## Mg15CdTe8S8 (C2), (22-1) surface
r²SCAN results
surface energy per unit area: 0.48 J m-2

## Ba3Te2O9 (P63/mmc), Nb on Te's site
the study of a defect (r²SCAN, along one configuration coordinate) results
full width at half-maximum (FWHM) of the defect-related PL band at room temperature: 0.73 eV
HR factor of the defect: 25.2

## scandium titanium nitride (ScTi₂N₂) (C2/m), (30-1) surface plane
r²SCAN results
workfunction: 2.90 eV

## barium magnesium titanium oxide (Ba₂MgTi₃O₉) (P4/mmm), (001) surface plane
r²SCAN+rVV10 results
remark: a learned potential puts a cut that couldn't be used 0.29 J/m² lower; the crystal distorts in a learned potential
CBM depth below vacuum (semi-local functional): 4.58 eV
semi-local DFT ionization potential (IP): 6.78 eV

## titanium aluminum oxide (Ti₂AlO) (P6₃/mmc)
r²SCAN results
K_0: 168 GPa

## Ba3Sr4O7 (Immm)
r²SCAN results
mass density: 5.46 g/cc
E_hull (compound itself excluded from the hull): 36 meV per atom
cohesive energy of the solid: 5.22 eV per atom

## lithium yttrium germanide (LiYGe) (P-62m)
r²SCAN+rVV10 results
E_form: -0.83 eV per atom

## BaCu2SnS4 (P3121)
DD-RSH-CAM with spin-orbit coupling results
offset of the lowest direct gap above the band gap calculated with DD-RSH-CAM: 0.02 eV

## HfGeSe₃ (Pnma), neutral vacant Ge site (VGe), Ge-rich
r²SCAN+rVV10 results
E_f: 1.69 eV

## Lu2O3 (Ia-3)
SCAN results
average volume per atom: 13.9 Å3/atom
expt.: volume = 14.04 Å³/atom (diffraction)

## CaSrNaSi₄O₁₀F (P-1)
an estimate of Ce³⁺'s light (r²SCAN+U ΔSCF and a learned potential's force constants) results
estimated Stokes shift of the Ce³⁺ emission: 0.38 eV
estimated bandwidth of each component of the Ce³⁺ emission doublet at room temperature: 244 meV

## Ni₂Te₄Br (041) (Cmcm)
r²SCAN+rVV10 results
surface energy per unit area: 0.28 J m-2